DFT results

| formula | symmetry | case | functional | remark | result | experiment |
|---|---|---|---|---|---|---|
| HfSSe | - | atomically thin sheet | PBEsol | - | ionization potential 5.7 eV | - |
| TlNaF2 | R-3m, rhombohedral | - | PBEsol | without LO-TO splitting | highest zone-center phonon 291 cm-1 | - |
| Cu2NiSn | Amm2, orthorhombic | (001) plane strained biaxially by -2% | WC | - | density of states within about 0.2 eV of the Fermi level 0.443 states/eV per atom | - |
| CoPdNiSi6 | P3m1, trigonal | - | PBEsol | - | formation energy -0.4 eV/atom | - |
| rock-salt YSe | - | - | r²SCAN+SOC | - | density of states within about 0.2 eV of the Fermi level 0.493 states/eV per atom; mean Fermi velocity 8.527 10⁵ m/s | - |
| Li3RuC4 | Immm, orthorhombic | with the lattice vectors of Sc3RuC4 | PBEsol | - | density of states within about 0.2 eV of the Fermi level 0.295 states/eV per atom | - |
| Fe3Co | R-3m, rhombohedral | - | PBE | doubtful | density of states within about 0.2 eV of the Fermi level 1.537 states/eV per atom; spin polarisation near the Fermi level 13.84 % | - |
| Mn2STe | R3m | +2.25% shear strain between [0001] and [11-20] | PW91 | - | density of states within about 0.2 eV of the Fermi level 0.544 states/eV per atom; mean Fermi velocity 1.791 10⁵ m/s; spin polarisation near the Fermi level -48.31 %; largest spin moment on one atom 4.242 μB | - |
| Ni3Zn3Sn2 | Pmm2, orthorhombic | uniaxially strained by +1% along [001] | PBE | - | density of states within about 0.2 eV of the Fermi level 0.447 states/eV per atom; energy relative to the unstrained cell 0.063 meV/atom; uniaxial stress, positive in tension 0.244 GPa | - |
| GaAs | P63mc, hexagonal | with the lattice vectors of InAs | PBEsol | - | bulk modulus 20 GPa | unstrained GaAs (F-43m): bulk modulus 74.8 GPa |
| CuSnO2 | - | atomically thin sheet | RPBE | doubtful | work function 4.8 eV | - |
| HfZrTi2O8 | P2 | - | r2SCAN | - | theoretical band gap 3.3 eV | - |